Simulation summary

GaGd3O in Pm-3m by r2SCAN → magnetic moment 0.00 μB per atom
Sn3Te2Se in P-3m1 by PBEsol → magnetic moment 0.00 μB per atom
Ga24InNb7 in P4/mmm, (001) surface plane by r2SCAN → surface energy 1.10 J/m²
MoW2Ti3B4 in Amm2 by r2SCAN (remark: −3.68 eV on another face) → adsorption energy of F by r2SCAN -2.536 eV
ZnK4P2 in R-3m, (0001) surface plane by r2SCAN → surface energy 0.19 J/m²
ScNi2Ge3 in I4/mmm, (116) surface, no spin by r2SCAN → surface energy 1.33 J/m²
BaTe2S in P-42_1m by r2SCAN+rVV10 → magnetic moment 0.00 μB per atom
FeHfP in Pnma by r2SCAN+rVV10 → volume 13.9 Å³ per atom
Mn3Sr8N8 in C2/m by r2SCAN+U → density 4.44 g/cm³, energy above competing phases -4 meV/atom, states at Fermi level 0.21 per eV per atom
Ti3GeO8 in C222 by G0W0@r2SCAN → calculated band gap by G0W0 4.19 eV
La2LiSbO6 in P2_1/c by r2SCAN → density 6.48 g/cm³, energy above competing phases -11 meV/atom, cohesive energy 5.77 eV/atom
Nb2RuB2 in P4/mnc, interstitial Ni by r2SCAN → volume that one added Ni atom takes up 17.7 Å³, change of the cell's net moment with one Ni atom added 0.00 μB
Pt3La4Te in Cmcm by r2SCAN+rVV10 → magnetic moment 0.00 μB per atom
orthorhombic Mo2ZrO8 by HSE06 → volume 18.3 Å³ per atom; vs expt.: volume = 17.87 Å³/atom (diffraction)
LiYS2O8 in I-4 by r2SCAN → volume 10.6 Å³ per atom
BeCd3Se4 in I-42m by r2SCAN → density 5.43 g/cm³, energy above competing phases 24 meV/atom, cohesive energy 2.93 eV/atom